In experiments on HfN (Fm-3m), the volume is 11.53 Å³/atom (diffraction). According to MS2, rock salt HfN (Fm-3m, no. 225) has a volume per atom of 11.5 Å³/atom. At the PET-MAD-S 1.6 (machine-learned potential) level, Si2CGe (Pmn2_1, no. 31) (+1.5% biaxial strain in the (001) plane) shows a volume per atom of 15.0 Å³/atom. According to r2SCAN meta-GGA, SnCd3Sc2O8 (Cm, no. 8) (+1% uniaxial strain along [001]) has a volume per atom of 14.0 Å³/atom. At the SevenNet-0 (machine-learned potential) level, MnNbO2S2 (Pm) (at 8 GPa) (remark: doubtful: it relaxed to a cell whose proportions differ from the given one's by over 8%) shows a volume per atom of 13.6 Å³/atom. At the CHGNet 0.3.0 (machine-learned potential) level, SnWO5 (I4mm) shows a volume per atom of 19.1 Å³/atom. Experiment gives SiS2 (I-42d) a volume of 21.34 Å³/atom (diffraction). At the PBE+D3(BJ) level, SiS2 (P6_3/mmc, no. 194) shows a volume per atom of 17.4 Å³/atom. At the MACE-MPA-0 (machine-learned potential) level, NiPt3Si4 (Pm, no. 6) shows a volume per atom of 14.5 Å³/atom. At the PET-MAD-S 1.6 (machine-learned potential) level, Al6TaTi (P4/mmm, no. 123) shows a volume per atom of 15.6 Å³/atom. According to rVV10, Bi2Mg2Te5 (P-3m1, no. 164) has a volume per atom of 35.3 Å³/atom. According to DFT (PBEsol), PdMnSbBi (P3m1, no. 156) (-0.75% biaxial strain in the (0001) plane) has a volume per atom of 20.8 Å³/atom. At the SevenNet-0 (machine-learned potential) level, Mn2BaAs2 (I4/mmm, no. 139) (+1% biaxial strain in the (110) plane) shows a volume per atom of 21.3 Å³/atom. At the PET-OMat-S+D3(BJ) (machine-learned potential) level, CdHg3Cl8 (P-42m) shows a volume per atom of 27.8 Å³/atom.